RaCuB2O5 (space group C2), neutral Cu interstitial, 27-atom cell
functional: DFT-r2SCAN
largest on-site spin moment: 0.653 μ_B

Sr2Mn2SnO8(110) slab (space group C2/m, #12), t_film = 10.4 Å
functional: DFT-r2SCAN
largest on-site spin moment: 2.622 μ_B

Ba3CaSe4 (space group Cmmm, #65), arsenic at the selenium position (next to 5 Ba and 1 Ca), 1 in every 16 substituted
functional: DFT-HSE06
remark: doubtful: two programs disagree under PBEsol
largest on-site spin moment: 0.626 μ_B

Ag2Cr2SiS6 (space group C2/m)
functional: WC
remark: not the ground state
largest on-site spin moment: 2.826 μ_B

Sr4FeSbO8 (space group Cmmm, #65)
functional: DFT-PBEsol
remark: not the ground state
largest on-site spin moment: 3.843 μ_B

BaMg2MnSe4 (space group Cmcm, #63)
functional: DFT-PBEsol
remark: doubtful: it relaxed to a cell whose proportions differ from the given one's by over 8%
largest on-site spin moment: 3.997 μ_B

NdZnAsO(100) slab (space group P4/nmm, #129), t_film = 4.0 Å
functional: DFT-PBEsol
remark: doubtful: the result may have an error that comes from the set-up or the analysis
largest on-site spin moment: 2.891 μ_B

AlNbO4 (space group C2/c, #15), neutral hydrogen in an interstitial position, 24 atoms per supercell
functional: DFT-HSE06
remark: doubtful: the result may have an error that comes from the set-up or the analysis
largest on-site spin moment: 0.556 μ_B

AmOCl (space group P4/nmm), (101) surface, 6.8 Å film
functional: DFT-PBEsol
largest on-site spin moment: 5.311 μ_B

Cs2RbFeF6 (space group Fm-3m), (110) surface, 9.7 Å film
functional: DFT-HSE06
largest on-site spin moment: 4.271 μ_B

CaCoF4 (space group I41/a), (001) surface, 10.9 Å film
functional: PBEsol+U
largest on-site spin moment: 2.736 μ_B

Er2O2Se (space group P-3m1)
functional: HISS
largest on-site spin moment: 2.971 μ_B

CsCeCdSe3 (space group Cmcm, #63)
functional: HSE12s
largest on-site spin moment: 0.988 μ_B

Mg6MnO8 (space group Fm-3m)
functional: TASK
largest on-site spin moment: 3.066 μ_B

GeCu2O4 (space group Fddd, #70)
functional: DFT-PBEsol
largest on-site spin moment: 0.553 μ_B
measured: GeCu2O4 (I41/amd): ordered moment = 0.89 μB (for Cu, 2 K, neutron powder diffraction)

MnSO4 (space group Cmcm)
functional: PBEsol0
largest on-site spin moment: 4.616 μ_B
measured: ordered moment = 4.8 μB (orthorhombic, for Mn, 4.2 K)

TlCoF6 (space group R-3, #148)
functional: DFT-HSE06
largest on-site spin moment: 3.320 μ_B

Ge (space group P-3m1, #164), substitutional chromium, 1 in every 36 substituted
functional: r2SCAN50
largest on-site spin moment: 3.744 μ_B

BaOsCoO6 (space group P312, #149)
functional: vdW-DF2
largest on-site spin moment: 0.623 μ_B

ilmenite NiTiO3 (space group R-3, #148)
functional: r2SCAN+rVV10
remark: not the ground state
largest on-site spin moment: 1.653 μ_B
measured: ordered moment = 2.25 μB (for Ni)

Ta4WMo, (110)-oriented film, ca. 9 Å thick, outermost tungsten exchanged for chromium
functional: DFT-r2SCAN
remark: doubtful
largest on-site spin moment: 3.058 μ_B

BaVS3(010) slab (space group Cmc2_1, #36), t_film = 5.7 Å
functional: DFT-HSE06
largest on-site spin moment: 1.175 μ_B

VSn2O6 (space group C2/m, #12)
functional: LAK
largest on-site spin moment: 1.023 μ_B

EuH2 (space group Pnma), (001) surface, 3.5 Å film
functional: DFT-r2SCAN
largest on-site spin moment: 6.536 μ_B